| Crystal | Space group | System | Theory | Remark | Result | measured |
|---|---|---|---|---|---|---|
| Sn4SSe2Te | Pmm2 | - | rev-vdW-DF2 | - | ΔEf -0.44 eV/atom | - |
| IrPtSn4 intermetallic | P4/mmm | ε_biax = +1.6% in the (001) plane, all other strains zero | r²SCAN | - | lowest optical phonon frequency at Γ (imaginary shown as negative) 78.84 cm-1 | - |
| TaO (tantalum(II) oxide) | R-3m | - | HSE | without LO-TO splitting | top zone-centre optical mode 367 cm-1 | - |
| Sn5S3Se2 | C2/m | - | GGA-PBEsol | - | lowest optical phonon frequency at Γ (imaginary shown as negative) 28.03 cm-1 | - |
| YSc3Al4Ge4 | Cm | - | r2SCAN-L | - | volume 18.4 Å3/atom | - |
| Ga2Al2NP3 | C2 | - | GGA-PBEsol | without LO-TO splitting | top zone-centre optical mode 626 cm-1 | - |
| Ni2Co3 intermetallic | R-3m | - | DFT-LDA | doubtful: it includes the strain energy of another functional's geometry | ΔEf 0.03 eV/atom | - |
| half-Heusler TiIrAs | F-43m | - | GGA-PBEsol | - | second-order elastic constant C44 80.63 GPa; νH 0.343; vL (polycrystal) 5.146 km s⁻¹; speed of sound (shear waves, polycrystal) 2.518 km s⁻¹; elastic Debye temperature θD 327.9 K | - |
| Ti4MoPd | P4/mmm | - | GGA-PBEsol | - | volume 15.6 Å3/atom | - |
| Zr2Au4ZnAl | P-3m1 | - | BEEF-vdW | - | ΔEf -0.41 eV/atom | - |
| cobalt aluminum fluoride CoAlF6 | R-3 | - | r2SCAN+SOC | - | magnetic moment per atom 0.50 μB per atom | - |
| MgZnCdS3 | P1 | - | GGA-PBEsol | - | bulk modulus B 65 GPa | - |
| sodium aluminum bismuth oxide NaAl2BiO6 | R3 | - | GGA-PBEsol | - | G_VRH 81.15 GPa; Young's modulus (Voigt–Reuss–Hill average) 205.6 GPa; second-order elastic constant C11 299.5 GPa; second-order elastic constant C12 126.6 GPa; second-order elastic constant C13 66.64 GPa | - |
| Al4NP2Sb | P-4m2 | - | GGA-PBEsol | - | bulk modulus B 89 GPa | - |
| K2Na2GeO4 | C2/m | on the lattice of K2Na2SnO4 | DD-r2SCANH | - | calculated bandgap energy 3.39 eV | - |
| Ba (elemental barium) | Im-3m | ε_biax = +3% in the (001) plane | GGA-PBEsol | - | (ρλ)_ab 23.71 10⁻¹⁶ Ω m²; c-axis resistivity–mean free path product 25.27 10⁻¹⁶ Ω m²; E_strained − E_unstrained 3.827 meV atom⁻¹; average in-plane normal stress (+ tensile, − compressive) 0.346 GPa | - |
| PtS2 (platinum disulphide) | R-3m | ε_biax = -3.6% in the (0001) plane, all other strains zero | r2SCAN+D3(BJ) | - | E_strained − E_unstrained 42.64 meV atom⁻¹; average in-plane normal stress (+ tensile, − compressive) -10.45 GPa | - |
| rhombohedral CaC6 | - | - | r²SCAN | - | electrical resistivity at 300 K 17.8 μΩ-cm | resistivity 46 μΩ cm (in the basal plane, 300 K, dc four-probe) |
| CaOs2Al3 intermetallic | P4/mmm | - | TM | - | volume 16.3 Å3/atom | - |
| strontium gold silicide Sr2AuSi | Amm2 | - | LAK | doubtful: it includes the strain energy of another functional's geometry | ΔEf -0.55 eV/atom | - |
| orthorhombic nickel monogermanide | Pnma | uniaxial [001] strain of +2% | OFR2 | - | D(E) averaged from about 0.2 eV below to about 0.2 eV above EF 0.339 states/eV per atom; E_strained − E_unstrained 2.085 meV atom⁻¹; uniaxial stress σ (positive in tension) 2.023 GPa | - |
| NaLiH4O2BrI | Pm | at a pressure of 8 GPa | HSE | - | calculated bandgap energy 5.46 eV | - |
| IrGa2 intermetallic | Immm | - | HSE | without LO-TO splitting | top zone-centre optical mode 265 cm-1 | - |
| PtAu intermetallic | Pmma | - | EAM (force field) | without LO-TO splitting | top zone-centre optical mode 139 cm-1 | - |